Benchmark for H4FeNBr3 (P63)

Lattice constant a
- calculated, DFT-r2SCAN: 7.51 Å
- lab: 7.398 Å (295 K, powder neutron diffraction)

Lattice constant c
- calculated, DFT-r2SCAN: 6.27 Å
- lab: 6.331 Å (295 K, powder neutron diffraction)